Calculated properties

| crystal | space group | case | theory | remark | result | lab value |
|---|---|---|---|---|---|---|
| Cd$_{2}$Zn$_{4}$S$_{2}$TeSe$_{3}$ | Cm, no. 8 | +2% uniaxial strain along [001], other dimensions held | Stillinger-Weber (force field) | - | energy relative to the unstrained structure 3.571 meV per atom; applied uniaxial stress (σ > 0 for tension) 2.304 GPa | - |
| Ga$_{2}$B$_{2}$As$_{3}$Sb | P3m1, no. 156 | +2% biaxial strain in the (10-10) plane | r2SCAN | - | c-axis lattice parameter 12.97 Å; calculated density 5.306 g cm⁻³; mean nearest-neighbour (NN) spacing 2.261 Å; shortest bond length from Sb to its first coordination sphere 2.529 Å; longest Sb bond length in the first coordination shell 2.670 Å; strain perpendicular to the (10$\bar{1}$0) plane -1.173 % | - |
| RuCo$_{2}$NiAl$_{4}$ | P4/mmm, no. 123 | -1.2% biaxial strain in the (100) plane | HSE03 | - | magnetic moment 0.2 μ_B/atom | - |
| Mn3Ga | Pmm2 | - | r2SCAN | - | E$_{f}$ 0.0 eV/atom | - |
| Sc6CrIr5 | Immm | at 1.5 GPa | PET-OMat-S (machine-learned potential) | - | V/N 17 A^3/atom | - |
| V2MoO6 | P-31m | - | TM | - | calculated energy gap 0.0 eV | - |
| NaLaZr$_{2}$O$_{6}$ | R3, no. 146 | on the lattice of NaLaTi2O6 | HSE06 | - | calculated direct gap E$_{g}$,dir 6.057 eV; hole effective mass (harmonic mean over directions) 1.692 m₀ | - |
| CoNiAgAl$_{3}$ | I4/mmm, no. 139 | I4/mmm order with 80% unlike pairs | PET-OMat-S (machine-learned potential) | - | E$_{f}$ -0.4 eV/atom | - |
| Cd$_{3}$Se$_{2}$Te | P2/m, no. 10 | - | HSE06 | - | calculated energy gap 0.0 eV | - |
| LaBi$_{4}$ScO$_{9}$ | Cm, no. 8 | on the lattice of LaY4ScO9 | HSE06 | - | calculated energy gap 2.5 eV | - |
| AgF | - | sheet, -1% biaxial strain in its plane | r2SCAN | - | energy relative to the unstrained structure 1.651 meV per atom; average in-plane stress σ$_{2D}$ (+ tensile, − compressive) -0.636 N/m | - |
| L12 FePt$_{3}$ | Pm$\bar{3}$m, no. 221 | at 2.5 GPa | PBEsol | not the ground state | density of states within about 0.2 eV of the Fermi energy 1.176 states/eV per atom; average Fermi velocity 3.078 10⁵ m/s; degree of spin polarisation around E$_{F}$ -41.14 %; largest local spin magnetic moment μ$_{spin}$ 3.148 μB | FePt3 (Pm-3m) at ambient pressure: ordered moment = 3.3 μB (for Fe, neutron diffraction) |